formula  symmetry  system  method  remark  result  observed
CdI2-type HfSe2  -  -1% uniaxial strain along [0001]  rev-vdW-DF2  -  elastic strain energy 0.633 meV atom⁻¹; longitudinal stress in uniaxial tension (+) or compression (−) -0.429 GPa  -
NbW3  P42/mmc, No. 131  -  HSE06  -  electronic DOS in a window of about ±0.2 eV centered on the Fermi energy 0.518 states/eV per atom; G_H 103.8 GPa; polycrystalline Young's modulus (Hill) 278.1 GPa; C11 560.5 GPa; C12 149.1 GPa; C13 164.5 GPa  -
CdSbBr  P21/m, No. 11  on the lattice of CdSbI  rVV10  -  ⟨d_NN⟩ 2.780 Å; mean distance d_avg of the 2 nearest atoms from the Br site 2.729 Å  -
BaZrV2O8  P-3m1, No. 164  -  HSE06  -  ρ 3.798 g/cm3; ⟨d_NN⟩ 1.811 Å; a 5.621 Å; cell parameter along the c axis 7.325 Å; mean distance d_avg of the 6 nearest atoms from the Zr site 2.074 Å  -
B2NP  P3m1, No. 156  -  MACE-MPA-0 (machine-learned potential)  -  bulk elastic modulus 187 GPa  -
10H-SiC  P3m1, No. 156  +0.5% biaxial strain in the (10-10) plane  PBEsol  without LO-TO splitting  highest phonon wavenumber at q = 0 (without LO–TO splitting) 932 cm^-1  unstrained SiC (3C (zinc blende), F-43m): highest zone-centre phonon = 797.5 cm⁻¹ (292 K, FTIR reflectance)
Al2STe2  Imm2  -  r2SCAN  -  hole effective mass (harmonic mean over directions) 0.624 m₀  -
Ta3Mo3Sb2  R32, No. 155  -  PBEsol  -  bulk resistivity at room temperature 28.1 μΩ-cm  -